First-principles data

- Ti [Im-3m]: optB88-vdW volume 16.9 Å³/atom [experimental value: volume = 17.68 Å³/atom (298 K, diffraction)]
- Ca2HgGa2O6 [R-3m]: DFT (PBEsol) volume 16.1 Å³/atom
- orthorhombic Ge3Si3N8 [Imm2, No. 44]: PET-OMAD-S (machine-learned potential) volume 9.1 Å³/atom
- hexagonal WMoRu6 [P-6m2, No. 187], (0001) plane strained biaxially by +3%: DFT (PBEsol) volume 14.4 Å³/atom
- orthorhombic CoPt2Fe [Pmmm, No. 47]: DFT (PBE) volume 13.8 Å³/atom
- monoclinic FePtPdNi [P2/m, No. 10]: DFT (PBEsol) volume 13.1 Å³/atom
- alumotantite (aluminum orthotantalate), uniaxial strain ∥ [010]: +1%: DFT (PBEsol) volume 10.1 Å³/atom [experimental value: unstrained AlTaO4 (Pbcn): volume = 10.06 Å³/atom (diffraction)]
- antifluorite dimagnesium stannide: DFT (PBEsol) volume 25.5 Å³/atom [experimental value: volume = 25.73 Å³/atom (diffraction)]